First-principles data

| crystal | symmetry | functional | V/N [A^3/atom] | experimental value |
|---|---|---|---|---|
| LiTbMnN2 | P3m1 | r2SCAN | 11.9 | - |
| B3AsSe6 | Pa-3 | r2SCAN | 29.2 | - |
| SrHfN2 | P63/mmc | r2SCAN+rVV10 | 14.1 | - |
| ThCoP | P-6m2 | r2SCAN | 18.1 | - |
| Li4H3F | P3m1 | HSE06 | 9.8 | - |
| Rb2ZnO2 | Cmcm | r2SCAN | 21.4 | Rb2ZnO2 (P21/c): volume 21.15 Å³/atom (diffraction) |
| InAl3P4 | R3m | r2SCAN+rVV10 | 21.6 | - |
| NaAuI2 | Pmmn | HSE06 | 39.5 | - |
| KNa2AgBr4 | P4/mmm | r2SCAN+rVV10 | 27.4 | - |
| rock-salt CdSe | - | r2SCAN+rVV10 | 22.6 | CdSe (P63mc): volume 28.05 Å³/atom (diffraction) |
| CeNF | F-43m | r2SCAN | 14.2 | - |
| BaP2O6 | P212121 | r2SCAN | 14.1 | volume 13.95 Å³/atom (293 K, diffraction) |
| Hf2Rh | I4/mcm | r2SCAN+rVV10 | 19.2 | - |
| Li3Ag2H3 | I4/mmm | vdW-DF3-opt2 | 10.4 | - |
| MgSnTe2 | P3m1 | r2SCAN+rVV10 | 33.7 | - |
| ThSiSe | I4/mmm | r2SCAN+rVV10 | 23.4 | - |
| Na5AgGe2S7 | C2/c | r2SCAN | 22.4 | volume 22.52 Å³/atom (296 K, diffraction) |
| SrCd2As2 | P-3m1 | r2SCAN+rVV10 | 25.4 | - |
| B2O3-II | - | r2SCAN | 7.5 | B2O3 (P3121): volume 9.05 Å³/atom (diffraction) |
| Ti2Ru | I4/mmm | r2SCAN | 15.2 | - |
| KYHgTe3 | Cmcm | r2SCAN+rVV10 | 33.5 | - |
| Li4AgB2 | P-3m1 | r2SCAN+rVV10 | 14.2 | - |
| Ba3CdNb2O9 | P-3m1 | r2SCAN | 14.6 | - |
| Hf3ZnC2 | P-3m1 | PBE | 15.1 | - |
| CaMg3Hg4 | Im-3m | r2SCAN | 22.2 | - |
| AgAlS2 | P-4m2 | r2SCAN | 21.2 | AgAlS2 (P3m1): volume 18.14 Å³/atom (diffraction) |
| joséite-B (Bi4Te2S) | - | r2SCAN+rVV10 | 32.7 | - |
| Zr2TiN3 | P-3m1 | r2SCAN | 11.2 | - |
| Ba4Pd3Si5 | R3 | PBEsol | 24.3 | - |
| Sr2NF | R-3m | r2SCAN+rVV10 | 18.5 | - |
| KNH2 | P21/m | vdW-DF3-opt2 | 12.9 | volume 13.86 Å³/atom (diffraction) |
| KGaAs | P-6m2 | r2SCAN | 28.4 | - |